Computed values

We ran r2SCAN on trigonal Hg2 S1 Se2 Zn1 in P3m1 and found that its volume is 26 Å³/atom.
In the lab, LaCuO2 (R-3m) shows a highest zone-centre phonon of 652 cm⁻¹ (3-layer polytype, powder, Raman). When delafossite LaCuO2 in R-3m is calculated with PBEsol+D3(BJ) (remark: without LO-TO splitting), the top optical phonon is 651 cm-1.
We ran EAM (force field) on orthorhombic Mo4 Ta1 Ti1 in Cmmm (remark: without LO-TO splitting) and found that its top optical phonon is 283 cm-1.
We ran PET-OMAD-S (machine-learned potential) on monoclinic S1 Se3 Zn4 in Cm (under biaxial strain of -1.5% in the (001) plane) and found that its energy relative to the unstrained cell is 3.013 meV/atom and its mean in-plane stress, positive in tension is -1.517 GPa.
We ran r2SCAN on trigonal As2 Li3 Sc1 in P-3m1 (at the lattice parameters of Li3GdAs2) and found that its theoretical smallest direct gap is 0.993 eV.
We ran PET-OMat-S (machine-learned potential) on tetragonal Ca1 Cu1 P2 Pd1 in I-4m2 and found that its shear modulus (Hill average) is 43.61 GPa, its Young's modulus (Hill average) is 114.1 GPa, its elastic constant C11 is 163.9 GPa, its elastic constant C12 is 46.38 GPa, its elastic constant C13 is 76.77 GPa and its elastic constant C33 is 172.2 GPa.
In the lab, unstrained NiTiO3 (R-3) shows a saturation moment per atom of 0.446 μB (in a saturating field, 1.5 K, pulsed-field magnetisation). We ran PBEsol on ilmenite nickel titanium trioxide (+4.5% [1-100] uniaxial strain, lateral dimensions fixed) (remark: not the ground state) and found that its net moment is 0.4 μB/atom.
When hexagonal Ni1 Sc1 Zn4 in P-6m2 is calculated with AM05 (remark: doubtful: it includes the strain energy of another functional's geometry), the energy of formation is -0.3 eV/atom.